First-principles data

| Crystal | Symmetry | Case | Theory | Result | experiment |
|---|---|---|---|---|---|
| C14 HfAl2 | - | under biaxial strain of +3% in the (0001) plane | r2SCAN | lattice parameter a 5.378 Å; lattice constant c 8.516 Å; density ρ 7.237 g/cm^3; mean nearest-neighbour distance 2.770 Å; minimum first-shell coordination distance d_min of Hf 3.073 Å; first-shell Hf bond distance (max.) 3.296 Å | unstrained HfAl2 (P63/mmc): a = 5.241, c = 8.674 Å (powder X-ray diffraction), density = 7.532 g/cm³ (X-ray) |
| ordered Nb0.8Ta0.2N | #166 | - | LDA | lattice parameter a 3.083 Å; lattice constant c 37.72 Å; density ρ 9.989 g/cm^3; mean nearest-neighbour distance 2.172 Å | - |
| Ga1 In3 S1 Se3 | - | two-dimensional (2D) nanosheet | LDA | lattice parameter a 3.854 Å; lattice parameter b 6.670 Å; mean nearest-neighbour distance 2.498 Å; z_max − z_min of the atomic positions 5.198 Å; first-shell S bond distance (max.) 2.522 Å | - |
| Mo1 Nb1 S4 | #164 | - | r²SCAN+D3(BJ) | lattice parameter a 3.250 Å; lattice constant c 24.43 Å; density ρ 4.714 g/cm^3; mean nearest-neighbour distance 2.435 Å; minimum first-shell coordination distance d_min of S 2.418 Å; first-shell S bond distance (max.) 2.453 Å | - |